DFT results

* SnGeBi4Se8, 2D form: hybrid DFT (HSE06) calculated minimum direct band gap 0.492 eV
* Ru3Ga4 in C2/m, under biaxial strain of +0.5% in the (100) plane: DFT (PBEsol) electronic density of states near the Fermi level (within about 0.2 eV) 0.750 states/eV per atom, total energy per atom referenced to zero strain 0.373 meV per atom, mean biaxial stress (tension positive) 0.621 GPa
* WS2 in P63/mmc: DFT (LDA) calculated minimum direct band gap 1.835 eV [experiment: smallest direct gap = 1.97 eV (roughly, as the A exciton's energy, at an unstated temperature, by spectroscopic ellipsometry, on exfoliated multilayer flakes)]
* SrCaTi2O6 in I-42m: DFT (PBEsol) volume 11.4 Å^3/atom
* LiTaO3 in Cmcm, under biaxial strain of -1% in the (100) plane: DFT (PBEsol) volume 13.8 Å^3/atom [experiment: unstrained LiTaO3 (R3c): volume = 10.57 Å³/atom (293 K, diffraction)]
* SrGaAl2Si in P-3m1, +2% uniaxial strain parallel to [1-100]: DFT (PBE) volume 23.7 Å^3/atom
* Ga4SeS3 in Pm: SevenNet-l3i5 (machine-learned potential) (remark: without LO-TO splitting) ω_max(Γ) 303 1/cm
* W3Ge2Si4 in Cm: PET-OMat-S (machine-learned potential) G_VRH 143.6 GPa, isotropic Young's modulus in the Voigt–Reuss–Hill (VRH) scheme 347.1 GPa, isotropic Poisson ratio (VRH) 0.208, longitudinal wave speed cL in a polycrystal 6.096 km s⁻¹, transverse wave speed cT in a polycrystalline solid 3.701 km s⁻¹, Debye characteristic temperature from elastic data 502.3 K
* In2Ga2Al3P7 in I-4m2: PET-OMAD-S (machine-learned potential) volume 21.7 Å^3/atom
* Cu2TlSe2O10 in C2/m, +1.5% biaxial strain in the (001) plane: DFT (PBEsol) a 9.599 Å, b 6.163 Å, unit-cell parameter c 8.756 Å, mass density 4.770 g/cc, ⟨dNN⟩ 1.773 Å, min. O–1NN distance 1.623 Å
* K2AgSbCl6 in Fm-3m: DFT (r2SCAN) a 10.57 Å, mass density 2.925 g/cc, ⟨dNN⟩ 2.856 Å
* In2AlN3 in R3: SevenNet-l3i5 (machine-learned potential) volume 14.1 Å^3/atom
* Sn2SSe in R-3m: DFT (PBE) volume 26.7 Å^3/atom
* Ta3Mo3Al2C4 in P3m1: PET-OMat-S (machine-learned potential) E_form -0.42 eV atom⁻¹
* Ba2TiSnO6 in P4/mmm, under biaxial strain of -3% in the (001) plane: rigid-ion Morse (force field) total energy per atom referenced to zero strain 21.92 meV per atom, mean biaxial stress (tension positive) -9.217 GPa
* Zn2InAlO5 in P63/mmc: DFT (LDA) calculated minimum direct band gap 1.684 eV